First-principles data

We ran PBEsol on orthorhombic Mg₂HgSeTe₂ (space group C222) and found that its electron effective mass is 0.07 electron masses.
We ran LDA on orthorhombic InBr (space group Cmcm) and found that its lowest optical phonon at the zone centre (negative if imaginary) is 24.23 cm⁻¹.
When tetragonal Cu₂SrO₂ (space group I4₁/amd) is calculated with r2SCAN, the lattice constant a is 5.457 Å, the lattice constant c is 9.843 Å, the density is 5.590 g/cm³, the mean distance to the nearest neighbour is 1.964 Å, the shortest distance from O to its first shell of neighbours is 1.841 Å and the longest distance from O to its first shell of neighbours is 1.841 Å. Experimentally, Cu2SrO2 (I41/amd) has a = 5.469, c = 9.826 Å (powder) and a density of 5.54 g/cm³ (single crystal, X-ray density, X-ray diffraction).
We ran r²SCAN+D3(BJ) on C4H4N8 (space group P21/c) and found that its calculated smallest direct gap is 2.610 eV.
We ran PBEsol on hexagonal CrGe₂ (space group P6₂22) (remark: doubtful: it includes the strain energy of another functional's geometry) and found that its formation energy is 0.05 eV per atom.
When CoPd5C2 (space group C2) is calculated with HSE03, the calculated band gap is 0.00 eV.
We ran CAM-B3LYP on tetragonal Ga₅PSb₄ (space group I4̄) (at 3 GPa) and found that its calculated smallest direct gap is 3.607 eV.
We ran HSE06+D3 on Hf2TeSeH2Br2 (space group Pm) and found that its calculated smallest direct gap is 2.489 eV and its median energy of the optical transitions is 6.078 eV.
When tetragonal In₂Ga₂P₃As (space group I4̄m2) is calculated with HSE06, the energy relative to the Cmm2 order is 12.45 meV/atom.
We ran SevenNet-0 (machine-learned potential) on BiAlCl6 (space group R-3) (remark: without LO-TO splitting) and found that its highest zone-center phonon is 302 cm⁻¹.
We ran rev-vdW-DF2 on NbWMoSe6 (space group P3m1) and found that its volume is 21.4 Å³ per atom.
We ran MACE-MPA-0 (machine-learned potential) on tetragonal GaPtSc₂ (space group P4/mmm) (on the lattice of Sc2CoGa) and found that its bulk modulus is 148 GPa.
When monoclinic Sb₆TeSe₃ (space group Pm) (+1.2% biaxial strain in the (100) plane) is calculated with r2SCAN, the volume is 30.1 Å³ per atom.
When orthorhombic Sr₂Si₃ (space group Cmcm) (+1.2% biaxial strain in the (001) plane) is calculated with PBEsol, the volume is 24.4 Å³ per atom.
We ran PBEsol on orthorhombic Al₄Ni₂IrRu (space group Pmm2) (+2.25% biaxial strain in the (001) plane) and found that its volume is 12.9 Å³ per atom.
When orthorhombic AuAg₁₂Sb₃ (space group Fmm2) is calculated with PBEsol, the formation energy is 0.00 eV per atom.